DFT results

In2Ga2PAs3 (space group R3m, No. 160), P = 4 GPa by LDA → V/N 23.0 Å^3/atom
InAl2N3 (space group P3m1, No. 156), under uniaxial strain of -3% in the [0001] direction by PBEsol → V/N 11.8 Å^3/atom
IrCo2Ga3 (space group P4/mmm, No. 123) by r2SCAN (remark: doubtful: two programs disagree under PBEsol) → c 8.758 Å
Rb2SnCl6 (rubidium hexachlorostannate(IV)) (space group P-3m1, No. 164) by PBEsol → V/N 29.0 Å^3/atom [measured: Rb2SnCl6 (Fm-3m): volume 28.94 Å³/atom (diffraction)]
TaV3Pt4Al4 (space group P-43m, No. 215) by HISS → V/N 16.9 Å^3/atom
Y2ZnGeO6 (space group R3, No. 146) by r2SCAN+D3(BJ)-ATM → frequency of the lowest Γ-point optical mode (negative values denote imaginary frequencies) 143.6 cm^-1, orientationally averaged electronic relative permittivity ε_r,∞ 4.187, polarization-averaged long-wavelength refractive index 2.046, optical birefringence (extraordinary minus ordinary) -0.064
Ca2MgSbAs (space group Cmc21, No. 36) by PBEsol (remark: without LO-TO splitting) → maximum zone-center phonon frequency (no LO-TO splitting) 293 cm^-1
Sc2GaN3 (space group Immm, No. 71) by r2SCAN → frequency of the lowest Γ-point optical mode (negative values denote imaginary frequencies) 58.67 cm^-1